{"compound": "PbSnGe2", "space_group": "P-4m2", "method": "DFT (PBEsol)", "enthalpy of formation [eV per atom]": 0.15}
{"compound": "AuCuSn2", "space_group": "P-3m1", "system": "biaxial ε∥ = +1%, (0001) plane", "method": "DFT (PBEsol)", "strain component in the direction normal to (0001) [%]": -0.634}
{"compound": "Ga3Al2InN6", "space_group": "P31m", "method": "rev-vdW-DF2", "harmonic average of the effective mass of holes over crystal directions [m_e]": 0.468}
{"compound": "ordered VS0.5Se0.5Te", "space_group": "Cm", "method": "DFT-LDA", "remark": "doubtful: it includes the strain energy of another functional's geometry", "enthalpy of formation [eV per atom]": -0.56}
{"compound": "Mg6As3Bi", "space_group": "R-3m", "system": "+1.5% biaxial strain in the (0001) plane", "method": "PET-OMat-S (machine-learned potential)", "strain energy [meV/atom]": 1.934, "avg. in-plane stress (+ = tension) [GPa]": 0.904}
{"compound": "Sr2TiSnO6", "space_group": "Fm-3m", "system": "-2.4% uniaxial strain along [110]", "method": "rigid-ion Morse (force field)", "strain energy [meV/atom]": 5.800, "uniaxial stress (+ tensile, − compressive) [GPa]": -6.154}
{"compound": "Ba2SrTi3O9", "space_group": "Cmmm", "system": "biaxial ε∥ = +2%, (001) plane", "method": "SevenNet-l3i5 (machine-learned potential)", "V/N [Å³ per atom]": 13.2}
{"compound": "BaSn3O4", "space_group": "Cm", "method": "r2SCAN+rVV10", "harmonic average of the effective mass of holes over crystal directions [m_e]": 1.353}
{"compound": "CoPt2Ni", "space_group": "P3m1", "system": "+3% (0001) biaxial strain, out-of-plane dimension fixed", "method": "PET-OMat-S (machine-learned potential)", "strain energy [meV/atom]": 35.62, "avg. in-plane stress (+ = tension) [GPa]": 12.87}
{"compound": "Ba2CdSnH8", "space_group": "P4mm", "method": "PBE+D3(BJ)", "unit-cell edge length a [Å]": 4.142, "c-axis length [Å]": 10.16, "D_calc [g cm⁻³]": 4.894, "average nearest-neighbor distance [Å]": 2.199, "smallest first-neighbour distance of barium [Å]": 2.549, "longest Ba bond length in the first coordination shell [Å]": 2.968}
{"compound": "Nb2B", "space_group": "P-3m1", "system": "using the Nb2C cell parameters", "method": "DFT (PBEsol)", "average nearest-neighbor distance [Å]": 2.221, "mean bond length between the B site and its 6 nearest neighbours [Å]": 2.221}
{"compound": "La2GaScO6", "space_group": "P4/mmm", "method": "DFT (PBE)", "enthalpy of formation [eV per atom]": -3.13}
{"compound": "WTaC2", "space_group": "P4/mmm", "method": "MACE-MPA-0 (machine-learned potential)", "elastic tensor component C44 [GPa]": 120.3, "isotropic Poisson ratio (VRH)": 0.322, "vL (polycrystal) [km/s]": 6.386, "isotropic aggregate VS [km/s]": 3.272, "θD from elastic constants [K]": 493.6}
{"compound": "HfTa2Nb2C5", "space_group": "Cm", "system": "+1.6% biaxial strain in the (001) plane", "method": "r2SCAN meta-GGA", "electronic DOS in a window of about ±0.2 eV centered on the Fermi energy [states/eV per atom]": 0.310}
{"compound": "YTiGe", "space_group": "P4/nmm", "system": "biaxial ε∥ = +1.2%, (001) plane", "method": "DFT (PBEsol)", "strain component in the direction normal to (001) [%]": -0.771}
{"compound": "tetragonal barium titanate", "space_group": "P4mm", "system": "+2% [100] uniaxial strain, lateral dimensions fixed", "method": "DFT (PBEsol)", "remark": "without LO-TO splitting", "highest phonon wavenumber at q = 0 (without LO–TO splitting) [1/cm]": 518, "experimental value": "unstrained BaTiO3 (tetragonal perovskite, P4mm): highest zone-centre phonon 520 cm⁻¹ (powder, 300 K, Raman spectroscopy)"}